{"compound": "La2ZnRhO6", "space_group": "P21/c", "method": "DFT (r2SCAN)", "volume [A^3/atom]": 12.5, "experiment": "volume = 12.50 Å³/atom (diffraction)"}
{"compound": "silver mercury sulfide (Ag12HgS6)", "space_group": "R-3", "method": "hybrid DFT (HSE06)", "ΔEf [eV/atom]": -0.09}
{"compound": "strontium cobalt nitride (Sr2CoN2)", "space_group": "I4/mmm", "method": "DFT (r2SCAN)", "ΔEf [eV/atom]": -0.69}
{"compound": "ZrGeSb", "space_group": "P4/nmm", "method": "r²SCAN+rVV10", "γ (most stable face and termination) [J m⁻²]": 1.01}
{"compound": "Ca7Ti8SnTe8O48", "space_group": "P312", "method": "r²SCANh", "net magnetization [Bohr magnetons per atom]": 0.00}
{"compound": "Cu2BeGeTe4", "space_group": "I-42m", "method": "r²SCAN+rVV10", "volume [A^3/atom]": 25.4}
{"compound": "lanthanum rhodium antimonide (La3RhSb)", "space_group": "Pnma", "method": "r²SCAN+rVV10", "compression modulus [GPa]": 50}
{"compound": "strontium magnesium tin nitride (SrMg3SnN4)", "space_group": "Cm", "method": "hybrid DFT (HSE06)", "net magnetization [Bohr magnetons per atom]": 0.00}
{"compound": "rubidium gold telluride (RbAuTe)", "space_group": "Pmma", "method": "DFT (r2SCAN)", "remark": "another defect is cheaper", "lowest formation energy of an AB + BA antisite defect pair [eV]": 2.15}
{"compound": "Ni2VO2(BO3)", "space_group": "P2_12_12", "method": "r²SCAN+U", "compression modulus [GPa]": 187}
{"compound": "Rh6In5Ga intermetallic", "space_group": "Cmmm", "system": "(010)-oriented surface", "method": "the study of adsorption in HSE06+D4 (starting from r²SCAN's structures)", "H adsorption energy (HSE06+D4) [eV]": -0.51, "ΔE_ads(CO) at the HSE06-D4 level [eV]": -1.969, "difference in adsorption energies (H minus CO) at the HSE06-D4 level [eV]": 1.46}
{"compound": "Ba3Ir(CN)3(10-10) slab", "space_group": "P6_3/m", "method": "DFT (r2SCAN)", "γ_surf [J m⁻²]": 0.48}
{"compound": "KBaPS4", "space_group": "Pnma", "method": "r²SCAN+rVV10", "volume [A^3/atom]": 27.4, "experiment": "volume = 28.05 Å³/atom (diffraction)"}
{"compound": "CdZnSeS", "space_group": "R3m", "method": "hybrid DFT (HSE06)", "calculated smallest direct band-gap energy Eg,dir [eV]": 1.63, "calculated electronic band gap Eg with SOC included [eV]": 1.50, "experiment": "Cd0.5Zn0.5S0.5Se0.5 (wurtzite, P63mc): band gap = 2.45 eV (film, 300 K, optical transmission), band gap = 2.43 eV (film, 300 K, optical transmission)"}
{"compound": "MoSe", "space_group": "P63/m", "method": "DFT (r2SCAN)", "modulus of rigidity [GPa]": 13, "Young's modulus E [GPa]": 34}
{"compound": "tau-MnAl", "space_group": "P4/mmm", "method": "DFT (r2SCAN)", "highest magnetic moment on any atom [μ_B]": 3.16, "net magnetization [T]": 0.00, "modulus of the electron spin polarization P(EF) [%]": 0.00, "energy change from FM to the most stable non-FM ordering [meV per magnetic atom]": -48, "experiment": "MnAl (L1_0, P4/mmm): saturation magnetisation = 0.704 T (298 K); MnAl (τ, P4/mmm): ordered moment = 1.94 μB (for Mn)"}